Computed values

We ran DFT (r2SCAN) on Ga$_{3}$Rh$_{4}$Y (R$\bar{3}$m) and found that its cell volume per atom is 15 Å³ per atom.

When Hf6C2N3 (P-31m) is calculated with DFT (r2SCAN), the cell volume per atom is 13 Å³ per atom.

When Ga$_{9}$In$_{2}$Ru$_{5}$ (I4/mmm) is calculated with DFT (r2SCAN), the cell volume per atom is 16 Å³ per atom.

When Ag$_{2}$KTe$_{2}$ (I4/mmm) is calculated with r²SCAN+rVV10, the cell volume per atom is 29 Å³ per atom.

When Ag$_{6}$Ba$_{5}$ (Cmmm) is calculated with DFT (r2SCAN), the cell volume per atom is 35 Å³ per atom.

When Nb$_{5}$Se$_{4}$ (I4/m) is calculated with DFT (r2SCAN), the cell volume per atom is 19 Å³ per atom.

We ran DFT (r2SCAN) on Ba$_{8}$Zn$_{7}$PdC$_{8}$O$_{24}$F$_{16}$ (P$\bar{6}$) and found that its cell volume per atom is 13 Å³ per atom.

We ran DFT (r2SCAN) on CoFe$_{2}$Lu (R$\bar{3}$m) and found that its cell volume per atom is 15 Å³ per atom.

When K$_{2}$Rb$_{2}$OCl$_{2}$ (I4/mmm) is calculated with r²SCAN+rVV10, the cell volume per atom is 30 Å³ per atom.

We ran r²SCAN+rVV10 on Gd2Os (P-3m1) and found that its cell volume per atom is 28 Å³ per atom.

We ran DFT (r2SCAN) on AgLaSrS$_{3}$ (C2/m) and found that its cell volume per atom is 25 Å³ per atom.

When K$_{3}$Ta$_{3}$O$_{12}$B$_{2}$ (P$\bar{6}$2m) is calculated with DFT (r2SCAN), the cell volume per atom is 13 Å³ per atom. Measurements on K3Ta3O12B2 (P-62m) find a volume of 13.02 Å³/atom (diffraction).

When RhPSe (P2$_{1}$3) is calculated with DFT (r2SCAN), the cell volume per atom is 16 Å³ per atom.

We ran DFT (r2SCAN) on ScVGe (I4/mmm) and found that its cell volume per atom is 18 Å³ per atom.

We ran DFT (r2SCAN) on InPdBa (Pbcm) and found that its cell volume per atom is 28 Å³ per atom.

When La3GaC (Pm-3m) is calculated with DFT (r2SCAN), the cell volume per atom is 28 Å³ per atom.

When Rb$_{2}$SrSe$_{2}$O$_{6}$ (R$\bar{3}$m) is calculated with r²SCAN+rVV10, the cell volume per atom is 25 Å³ per atom.

We ran DFT (r2SCAN) on double perovskite ScCa$_{2}$SbO$_{6}$ and found that its cell volume per atom is 12 Å³ per atom.

When AgLa (Pnma) is calculated with DFT (r2SCAN), the cell volume per atom is 29 Å³ per atom. Experimentally, AgLa (Pm-3m) has a volume of 26.58 Å³/atom (diffraction).

When CaBi2Se4 (R-3m) is calculated with hybrid DFT (HSE06), the cell volume per atom is 30 Å³ per atom.

When Ga$_{2}$FeMn (Fm$\bar{3}$m) (no spin) is calculated with DFT (r2SCAN), the cell volume per atom is 12 Å³ per atom.

We ran DFT (r2SCAN) on lead sesquioxide (P2$_{1}$/c) and found that its cell volume per atom is 16 Å³ per atom. When it is measured, the volume is 15.28 Å³/atom (diffraction).

When HfAl$_{48}$Ge$_{11}$O$_{96}$ (C2/m) is calculated with DFT (r2SCAN), the cell volume per atom is 10 Å³ per atom.

We ran r²SCAN+rVV10 on Au$_{2}$Se$_{3}$O$_{10}$ (Cmc2$_{1}$) and found that its cell volume per atom is 15 Å³ per atom.